DFT results

DFT (PBEsol) gives SbP3 in R32 (on the lattice of AsP3) a mean density of states in a window of roughly ±0.2 eV centred on EF of 0.456 states/eV per atom and a mean magnitude of the group velocity on the Fermi surface of 6.043 10⁵ m/s.
WC predicts that YNiCuSi2 in I-4m2 has a mean density of states in a window of roughly ±0.2 eV centred on EF of 0.387 states/eV per atom.
HISS+SOC gives SrIrGe2 in R-3m (on the lattice of SrNiGe2) a mean density of states in a window of roughly ±0.2 eV centred on EF of 0.357 states/eV per atom and a mean magnitude of the group velocity on the Fermi surface of 5.531 10⁵ m/s.
r²SCAN+SOC gives L21 Co2FeSi (-3.6% uniaxial strain along [001]) a mean density of states in a window of roughly ±0.2 eV centred on EF of 0.253 states/eV per atom, a maximum atom-resolved spin moment of 3.076 Bohr magnetons and a maximum absolute local orbital moment of 0.039 Bohr magnetons. In experiments on unstrained Co2FeSi (L2_1 full Heusler, Fm-3m), the ordered moment is 2.6 μB (for Fe, 300 K, XMCD at L2).
DFT-LDA predicts that Ti4RhCu3 in P4mm, no. 99 has a mean density of states in a window of roughly ±0.2 eV centred on EF of 0.671 states/eV per atom.
vdW-DF gives Ti3RuCd2 in P4/mmm, no. 123 a mean density of states in a window of roughly ±0.2 eV centred on EF of 0.943 states/eV per atom, a near-EF spin polarization of -8.26 % and a maximum atom-resolved spin moment of 0.877 Bohr magnetons.
DFT (PBEsol) predicts that LuPd4In in F-43m has a mean density of states in a window of roughly ±0.2 eV centred on EF of 0.545 states/eV per atom, a Hill-averaged shear modulus GH of 48.16 GPa, a Young's modulus (Voigt–Reuss–Hill average) of 130.4 GPa, an elastic modulus C11 of 194.8 GPa, an elastic modulus C12 of 125.8 GPa and an elastic modulus C44 of 60.27 GPa.
DFT (PBEsol) predicts that Mg2PtZn in Fm-3m, no. 225 has a mean density of states in a window of roughly ±0.2 eV centred on EF of 0.298 states/eV per atom, a mean magnitude of the group velocity on the Fermi surface of 10.87 10⁵ m/s, an isotropically averaged Drude plasma energy of 7.746 eV, a directionally averaged resistivity–mean free path product of 9.348 10⁻¹⁶ Ω m², a bare in-plane plasma frequency ωp,ab of 7.740 eV and a free-carrier plasma energy in the c direction of 7.699 eV.
DFT (PBEsol) predicts that HfZrGeP in R3m, no. 160 has a mean density of states in a window of roughly ±0.2 eV centred on EF of 0.745 states/eV per atom, a mean magnitude of the group velocity on the Fermi surface of 3.372 10⁵ m/s, a Hill-averaged shear modulus GH of 39.75 GPa, a Young's modulus (Voigt–Reuss–Hill average) of 108.3 GPa, an elastic modulus C11 of 147.0 GPa and an elastic modulus C12 of 112.8 GPa.
WC gives Ta2W4Nb in R-3m a mean density of states in a window of roughly ±0.2 eV centred on EF of 0.548 states/eV per atom.
TASK gives Sc3CoAu2 in P4/mmm, no. 123 (on the lattice of Sc3CoPd2) a mean density of states in a window of roughly ±0.2 eV centred on EF of 0.573 states/eV per atom.
PBEsol+SOC predicts that CaAg2Si2 in I4/mmm, no. 139 has a mean density of states in a window of roughly ±0.2 eV centred on EF of 0.279 states/eV per atom.
WC predicts that Be5Ti in P6/mmm has a mean density of states in a window of roughly ±0.2 eV centred on EF of 0.327 states/eV per atom.
HSEsol predicts that BaRhGeSi2 in I4mm has a mean density of states in a window of roughly ±0.2 eV centred on EF of 0.327 states/eV per atom, a Hill-averaged shear modulus GH of 43.44 GPa, a Young's modulus (Voigt–Reuss–Hill average) of 114.1 GPa, an elastic modulus C11 of 140.8 GPa, an elastic modulus C12 of 97.13 GPa and an elastic modulus C13 of 71.65 GPa.
DFT (PBEsol) gives In4NP2Sb in P3m1, no. 156 a mean density of states in a window of roughly ±0.2 eV centred on EF of 0.125 states/eV per atom, a Hill-averaged shear modulus GH of 23.46 GPa, a Young's modulus (Voigt–Reuss–Hill average) of 62.68 GPa, an elastic modulus C11 of 90.97 GPa, an elastic modulus C12 of 48.33 GPa and an elastic modulus C13 of 43.70 GPa.
TM predicts that In6Al2O in Fm-3m, no. 225 (on the lattice of Sc6Al2O) (remark: doubtful) has a mean density of states in a window of roughly ±0.2 eV centred on EF of 0.411 states/eV per atom.
DFT (PBEsol) predicts that YbRu2Si2 in I4/mmm, no. 139 has a mean density of states in a window of roughly ±0.2 eV centred on EF of 0.291 states/eV per atom.
DFT-LDA predicts that SrAgIn in Imm2 (-0.75% biaxial strain in the (001) plane) has a mean density of states in a window of roughly ±0.2 eV centred on EF of 0.600 states/eV per atom.
HSE06 hybrid DFT gives Sc2Pd4ZnGa in P4/mmm, no. 123 a mean density of states in a window of roughly ±0.2 eV centred on EF of 0.449 states/eV per atom.
HSE06 hybrid DFT predicts that Ta2V2CN3 in Pmm2 (remark: doubtful: the average over energy may be far from the value at the Fermi level itself, and can even change the other way) has a mean density of states in a window of roughly ±0.2 eV centred on EF of 0.237 states/eV per atom.
PBEsol+SOC gives TlErTe2 in R-3m, no. 166 (remark: not the ground state; doubtful: the cells may be in different spin or electronic states, so their differences needn't come from the stated change) a mean density of states in a window of roughly ±0.2 eV centred on EF of 1.902 states/eV per atom and a maximum absolute local orbital moment of 3.172 Bohr magnetons.
HSE06 hybrid DFT predicts that CaCuIn2 in Cmcm, no. 63 (at 0.5 GPa) has a mean density of states in a window of roughly ±0.2 eV centred on EF of 0.265 states/eV per atom.
r2SCAN meta-GGA gives HfCu2 in P6/mmm a mean density of states in a window of roughly ±0.2 eV centred on EF of 0.447 states/eV per atom and a mean magnitude of the group velocity on the Fermi surface of 4.753 10⁵ m/s.
optB88-vdW gives HfMoS2Te2 in P-3m1, no. 164 (remark: doubtful: it relaxed to a cell whose proportions differ from the given one's by over 8%) a mean density of states in a window of roughly ±0.2 eV centred on EF of 0.528 states/eV per atom and a maximum atom-resolved spin moment of 0.000 Bohr magnetons.